C5H4MnN2O5 (P21): calculated and measured properties

Volume
- calculated, r2SCAN+rVV10: 10.13 Å³/atom
- measured: 10.62 Å³/atom (293 K, diffraction)